Computed values

band alignment in G0W0 (on r²SCAN's bands) gives a (110)-oriented surface of Bi<sub>2</sub>O<sub>2</sub>(SO<sub>4</sub>) (C2/c) (remark: about 1.3 eV more on a face of like energy) a G₀W₀ ionisation potential (IP) of 6.69 eV and an EA (G0W0, most stable surface) of 2.12 eV.
r2SCAN meta-GGA gives Mg<sub>2</sub>ZnS<sub>3</sub> (Cc) a calculated minimum direct band gap of 3.60 eV.
r2SCAN meta-GGA gives Hf<sub>3</sub>CN<sub>2</sub> (P-3m1) a density ρ of 13.39 g cm⁻³, a decomposition energy (negative if stable) of 19 meV atom⁻¹, a cohesive energy per atom of 7.77 eV/atom and an electronic density of states at the Fermi level N(E<sub>F</sub>) of 0.26 per eV per atom.
r²SCAN+D4 gives the (0001) surface of Ge5Te6 (R-3m) an electron work function of 4.88 eV.
r²SCAN+rVV10 gives Y<sub>4</sub>IrTe<sub>3</sub> (Cmmm) a total magnetic moment per atom of 0.00 μ_B/atom.
r²SCAN+U predicts that a neutral O vacancy in MgCr2O4 (Cmcm) has a change in net magnetic moment per vacancy of 0.00 μ_B.
r2SCAN meta-GGA predicts that a (013)-oriented surface of HfMnSi (Pnma) has a surface energy of 2.25 J m-2.
r²SCAN+rVV10 predicts that a neutral Hg vacancy in Hg2BeTe3 (Cmc21) has a change in net magnetic moment per vacancy of 0.00 μ_B.
r²SCAN+rVV10 gives Cu2AlBSe4 (I-4) an equilibrium crystal shape (ECS) elongation of 1.24, a flatness of the minimum-surface-energy crystal shape of 1, a Wulff area ratio A<sub>hkl</sub>/A<sub>total</sub> for the dominant form of 53 %, an average surface energy of the equilibrium crystal shape of 0.56 J m-2, a 5 nm particle formation energy of -0.363 eV/atom and a sphericity Ψ of the equilibrium particle shape of 0.92.
r2SCAN meta-GGA predicts that Na<sub>2</sub>Ni(CN)<sub>4</sub>·3H<sub>2</sub>O (P-1) has an atomic volume of 11.9 Å3/atom. In experiments on it, the volume is 12.15 Å³/atom (100 K, diffraction).
G₀W₀@r²SCAN predicts that scheelite HfGeO<sub>4</sub> has a bandgap calculated with G0W0 of 6.91 eV.
r²SCAN, against HSE06's band edges gives interstitial N (N<sub>i</sub>) in α-Mg<sub>2</sub>C<sub>3</sub> an acceptor ionization energy ΔE<sub>A</sub> from the valence band edge of 1.64 eV and a trap depth of the deepest defect level, relative to the nearest band edge of 0.78 eV.
evGW0 from r²SCAN predicts that Sr<sub>2</sub>SnSe<sub>4</sub> (Ama2) has a minimum direct band gap (evGW0) of 3.56 eV.
RPBE gives a (100)-oriented surface of Zr<sub>2</sub>CoCuSn<sub>2</sub> (I-42d) a ΔE_C (RPBE) of 2.22 eV.
r²SCANh predicts that Y<sub>8</sub>HfTi<sub>3</sub>Sn<sub>4</sub>O<sub>28</sub> (P2/m) has a ΔH<sub>f</sub> of -3.29 eV/atom.
TASK predicts that InAl<sub>2</sub>N<sub>3</sub> (Cmc2<sub>1</sub>) has a calculated TASK band gap indirectness (E<sub>dir</sub> − E<sub>g</sub>) of 0.00 eV.
G₀W₀@HSE06 predicts that Sr<sub>2</sub>Sn (Pnma) (start: HSE06) has a lowest direct QP gap from one-shot GW starting from HSE06 of 0.79 eV and a difference between the lowest direct and fundamental band gaps (E<sub>dir</sub> − E<sub>g</sub>) from G₀W₀ on top of HSE06 of 0.00 eV.
RPBE gives a (010)-oriented surface of Sc<sub>5</sub>Sn (Cmcm) a ΔE_N (RPBE) of -3.10 eV.
r2SCAN meta-GGA predicts that α-quartz SiO2 (P3221) (remark: without LO-TO splitting) has a highest phonon wavenumber at q = 0 (without LO–TO splitting) of 1164 cm-1. As measured, it has a highest zone-centre phonon of 1157 cm⁻¹ (1.5 K, infrared reflectivity fit).
r2SCAN meta-GGA predicts that LaPd<sub>5</sub>Sn<sub>3</sub> (Cmcm) has a density ρ of 9.05 g cm⁻³, a decomposition energy (negative if stable) of 84 meV atom⁻¹, a cohesive energy per atom of 4.44 eV/atom and an electronic density of states at the Fermi level N(E<sub>F</sub>) of 0.45 per eV per atom.
r2SCAN meta-GGA predicts that Hf5Tl2C3 (R-3m) has a ΔH<sub>f</sub> of -0.81 eV/atom.
r²SCAN+rVV10 predicts that Sr<sub>3</sub>Al<sub>3</sub>N<sub>5</sub> (P-1) has a modulus of rigidity of 58 GPa and a Young modulus of 149 GPa.
r2SCAN meta-GGA predicts that BaRu<sub>3</sub>Sn<sub>6</sub> (Cmcm) has a modulus of rigidity of 36 GPa and a Young modulus of 92 GPa.
r2SCAN meta-GGA gives Ba6IrO2 (C2/m) a modulus of rigidity of 5 GPa and a Young modulus of 14 GPa.
r²SCAN+rVV10 gives MgZr4N5 (I4/m) (remark: 99% if the elements aren't told apart) a Wulff area ratio A<sub>hkl</sub>/A<sub>total</sub> for the dominant form of 67 %.
r2SCAN meta-GGA predicts that Ca4Al6O12Te (I-43m) has a modulus of rigidity of 31 GPa and a Young modulus of 83 GPa.
r2SCAN meta-GGA predicts that Hf<sub>3</sub>C<sub>2</sub>As (P6<sub>3</sub>/mmc) has a density ρ of 11.99 g cm⁻³, a decomposition energy (negative if stable) of -2 meV atom⁻¹, a cohesive energy per atom of 7.36 eV/atom and an electronic density of states at the Fermi level N(E<sub>F</sub>) of 0.29 per eV per atom.
RPBE gives the (11-20) surface of Fe6Ga (R-3m) (slab: large) a ΔE_O (RPBE) of -0.694 eV.
r2SCAN meta-GGA gives B2 SmZn (remark: 4f moments left out; the magnetic order is undecided) a largest atomic magnetic moment of 0.08 μ_B, a volume magnetization μ<sub>0M</sub> of 0.05 T, an abs(P(E<sub>F</sub>)) of 10 % and an energy advantage of parallel spin alignment over the best alternative arrangement of 0.0 meV per magnetic atom. When it is measured, the saturation moment per atom is 0.035 μB (CsCl type).
DFT (PBEsol) gives a (10-10)-oriented surface of Er<sub>3</sub>CuAl<sub>3</sub>Ge<sub>2</sub> (P-62m) a surface energy of 1.32 J m-2.
r2SCAN meta-GGA gives Zr<sub>3</sub>Ni<sub>4</sub>Ge<sub>4</sub> (Immm) a ΔH<sub>f</sub> of -0.76 eV/atom.
r²SCAN+rVV10 predicts that In<sub>5</sub>Bi<sub>3</sub> (I4/mcm) has a modulus of rigidity of 8 GPa and a Young modulus of 22 GPa.